First-principles data

BiSbTe3 in R3m; r²SCAN+rVV10 (remark: without LO-TO splitting); maximum zone-center phonon frequency (no LO-TO splitting) 164 1/cm [experiment: BiSbTe3 (alloy, R-3m): highest zone-centre phonon = 155.5 cm⁻¹ (Raman)]
BaMn2Sn2 in I4/mmm; r2SCAN meta-GGA (remark: without LO-TO splitting); maximum zone-center phonon frequency (no LO-TO splitting) 189 1/cm
C2H3InO5 in I-42d; r²SCAN+rVV10 (remark: without LO-TO splitting); maximum zone-center phonon frequency (no LO-TO splitting) 3627 1/cm
Mn2Co3Ga in P-3m1; r2SCAN meta-GGA (remark: without LO-TO splitting); maximum zone-center phonon frequency (no LO-TO splitting) 285 1/cm
La3CuO6 in P2/m; r2SCAN meta-GGA (remark: without LO-TO splitting); maximum zone-center phonon frequency (no LO-TO splitting) 605 1/cm
MnPd2 in Pnma; r2SCAN meta-GGA (remark: without LO-TO splitting); maximum zone-center phonon frequency (no LO-TO splitting) 218 1/cm
CsReF6 in R-3; r2SCAN meta-GGA (remark: without LO-TO splitting); maximum zone-center phonon frequency (no LO-TO splitting) 688 1/cm
indium tantalate in I4_1md; r2SCAN meta-GGA (remark: without LO-TO splitting); maximum zone-center phonon frequency (no LO-TO splitting) 835 1/cm [experiment: InTaO4 (P2/c): highest zone-centre phonon = 829 cm⁻¹ (powder, Raman scattering)]
Ca2TeF2 in I4/mmm; r2SCAN meta-GGA (remark: without LO-TO splitting); maximum zone-center phonon frequency (no LO-TO splitting) 322 1/cm
V2GeC in P6_3/mmc; r2SCAN meta-GGA (remark: without LO-TO splitting); maximum zone-center phonon frequency (no LO-TO splitting) 665 1/cm
rubidium telluride in P6_3/mmc; r²SCAN+rVV10 (remark: without LO-TO splitting); maximum zone-center phonon frequency (no LO-TO splitting) 112 1/cm
TaPt3 in Pmmn; r2SCAN meta-GGA (remark: without LO-TO splitting); maximum zone-center phonon frequency (no LO-TO splitting) 180 1/cm